First-principles data

Task: estimate the r2SCAN result for CuTi4O2 in Cmcm.
Answer: G 96 GPa and Young's modulus (Y) 247 GPa

Q: What does r2SCAN give for Mo3GeSi5 in P-4m2?
A: The G is 187.2 GPa and the Young's modulus (Y) is 433 GPa.

Task: estimate the r2SCAN result for Ru3Sr4NaO12 in P2_1/c.
Answer: G 67 GPa and Young's modulus (Y) 173 GPa

Q: What does r2SCAN give for Zn3GaN3 in R3m?
A: The G is 75 GPa and the Young's modulus (Y) is 194 GPa.

Q: What does r2SCAN give for Ru3Ge7 in Im-3m?
A: The G is 31 GPa and the Young's modulus (Y) is 86 GPa.

Q: What does r2SCAN give for AlTi3N in Cmcm?
A: The G is 110 GPa and the Young's modulus (Y) is 268 GPa.

Task: estimate the r2SCAN result for Al3Zn5Cu2Ni8Ta2 in P-6m2.
Answer: G 40 GPa and Young's modulus (Y) 111 GPa

Task: estimate the r2SCAN+U result for VFeO3 in R-3.
Answer: G 91 GPa and Young's modulus (Y) 240 GPa

Q: What does r2SCAN give for Nb3MgO6 in P6_322?
A: The G is 83 GPa and the Young's modulus (Y) is 210 GPa.

Task: estimate the r2SCAN result for Fe8TaHf3 in P3m1.
Answer: G 96 GPa and Young's modulus (Y) 239 GPa

Q: What does r2SCAN give for YNbO4 (yttrium orthoniobate) in I4_1/amd?
A: The G is 44 GPa and the Young's modulus (Y) is 120 GPa.

Q: What does r2SCAN give for Al2Ga2Mn3 in C2/m?
A: The G is 71 GPa and the Young's modulus (Y) is 172 GPa.

Q: What does r2SCAN give for HfTi5C6 in C2/m?
A: The G is 189 GPa and the Young's modulus (Y) is 456 GPa.

Task: estimate the PBEsol result for InCo4Fe3 in Im-3m.
Answer: G 90 GPa and Young's modulus (Y) 233 GPa

Task: estimate the r2SCAN result for Ir3NiFe6 in R3m.
Answer: G 63 GPa and Young's modulus (Y) 172 GPa

Task: estimate the r2SCAN+U result for CaCu3GeTc3O12 in R-3.
Answer: G 106 GPa and Young's modulus (Y) 275 GPa

Q: What does r2SCAN+U+rVV10 give for CrCuF8 in Cmcm?
A: The G is 14 GPa and the Young's modulus (Y) is 35 GPa.

Q: What does r2SCAN give for PtIr3Mn2Cr2 in P-4m2?
A: The G is 136 GPa and the Young's modulus (Y) is 333 GPa.

Task: estimate the r2SCAN result for ZnCo2Ge in Fm-3m.
Answer: G 84 GPa and Young's modulus (Y) 219 GPa

Q: What does r2SCAN+U give for Mo4AlLiO8 in F-43m?
A: The G is 51 GPa and the Young's modulus (Y) is 137 GPa.

Task: estimate the r2SCAN result for HfNi3B2 in P6/mmm.
Answer: G 123 GPa and Young's modulus (Y) 315 GPa

Task: estimate the r2SCAN result for AlLaSi in I4_1md.
Answer: G 60 GPa and Young's modulus (Y) 144 GPa

In the lab, Fe2O3 (R-3c) shows a Young's modulus of 228 GPa (298 K). In the lab, Fe2O3 (α-Al2O3 type (trigonal), R-3c) shows a shear modulus of 91.04 GPa (polycrystal, 298 K, resonance).
Task: estimate the r2SCAN+U result for Fe2O3 in C2/m.
Answer: G 66 GPa and Young's modulus (Y) 175 GPa

Q: What does r2SCAN+U give for V3CrO6 in Ia-3?
A: The G is 88 GPa and the Young's modulus (Y) is 233 GPa.